DFT results

Task: estimate the r2SCAN result for tetragonal Bi8INi8S (P4).
Answer: lattice parameter a 9.942 angstrom and cell length c 4.188 angstrom
As measured, it has a = 9.774, c = 4.197 Å (293 K, diffraction).

Q: What does r2SCAN+rVV10 give for wurtzite AlN with Mg on 8.33% of the cation sites and Zr on 8.33% of the cation sites ((0001) film at -1% biaxial strain, one quasi-random Al40Mg4Zr4N48 cell) (remark: not checked against measurements)?
A: The lattice parameter a is 3.142 angstrom and the cell length c is 5.041 angstrom.

Task: estimate the LDA result for Pca2_1 HfO2 with 12.5 cat.% Al clustered on adjacent cation sites and compensating V_O on 3.12% of O sites (variable-cell relaxation to zero stress, Hf28Al4O62 supercell) (remark: not checked against measurements).
Answer: lattice parameter a 5.174 angstrom, unit-cell dimension along the b axis 4.936 angstrom and cell length c 4.977 angstrom

Task: estimate the r2SCAN result for polar orthorhombic (space group No. 29, Pca2_1) ZrO2 containing V on 12.5% of cation sites and compensating cation-site vacancies on 3.12% of cation sites (fully relaxed, single Zr27V4O64 SQS) (remark: not checked against measurements).
Answer: lattice parameter a 5.339 angstrom, unit-cell dimension along the b axis 5.028 angstrom and cell length c 5.095 angstrom

Task: estimate the r2SCAN+rVV10 result for rutile TiO2 with 2 Al_Ti and 1 V_O per 16-f.u. cell (most stable configuration found, (110)-oriented film coherently strained on MoO2, C2 symmetry, ideal rutile axes with a ≤ b) (remark: not checked against measurements; the rutile cell can't hold a distortion that may lower it; for one orientation of the dopants).
Answer: lattice parameter a 4.748 angstrom, length of lattice vector b 4.748 angstrom, unit-cell dimension c 2.781 angstrom, formula unit volume V_fu 31.33 Å3 and largest absolute difference between a cell angle and 90° 1.3 °

Q: What does PBEsol give for rutile TiO2 with 2 La_Ti and 1 V_O per 8-f.u. cell (most stable configuration considered, (001) epilayer with 0% biaxial strain, P1 symmetry, undistorted rutile axes ordered so that a ≤ b) (remark: not checked against measurements; the rutile cell is partly reconstructed)?
A: The lattice parameter a is 5.105 angstrom, the length of lattice vector b is 5.124 angstrom, the unit-cell dimension c is 3.043 angstrom, the formula unit volume V_fu is 38.57 Å3 and the largest absolute difference between a cell angle and 90° is 13.5 °.

Task: estimate the r2SCAN result for rock salt GaN with compensating vacancies on 2.08% of the cation sites and compensating vacancies on 2.08% of the N sites (variable-cell relaxation to zero stress, Ga47N47 supercell).
Answer: lattice parameter a 4.230 angstrom

Task: estimate the r2SCAN+rVV10 result for polar orthorhombic (Pca21) Hf0.5Zr0.5O2 with Gd on 12.5% of the cation sites, Si on 6.25% of the cation sites and compensating vacancies on 3.12% of the O sites (stress-free, one quasi-random Hf13Zr13Gd4Si2O62 cell) (remark: not checked against measurements; a more distorted form of the stress-free polar phase is lower).
Answer: lattice parameter a 5.250 angstrom, unit-cell dimension along the b axis 5.086 angstrom and cell length c 5.112 angstrom

Q: What does r2SCAN+rVV10 give for Ga- and F-doped o-Hf0.5Zr0.5O2 (Pca2₁), Ga on 6.25% of cation sites and F on 3.12% of anion sites (fully relaxed, single Hf15Zr15Ga2O62F2 SQS) (remark: not checked against measurements)?
A: The lattice parameter a is 5.262 angstrom, the unit-cell dimension along the b axis is 5.028 angstrom and the cell length c is 5.056 angstrom.

Q: What does LDA give for Er-doped wurtzite AlN with Er on 8.33% of cation sites (fully relaxed, single Al44Er4N48 SQS) (remark: not checked against measurements)?
A: The lattice parameter a is 3.146 angstrom and the cell length c is 4.983 angstrom.

Q: What does HSE06 give for wurtzite Al0.83Sc0.17N with In on 16.7% of the cation sites (stress-free, one quasi-random Al32Sc8In8N48 cell) (remark: not checked against measurements)?
A: The lattice parameter a is 3.245 angstrom and the cell length c is 5.141 angstrom.

Q: What does r2SCAN+rVV10 give for rock-salt GaN doped with 8.33 at.% Dy (cation basis) (fully relaxed, single Ga44Dy4N48 SQS) (remark: not checked against measurements)?
A: The lattice parameter a is 4.286 angstrom.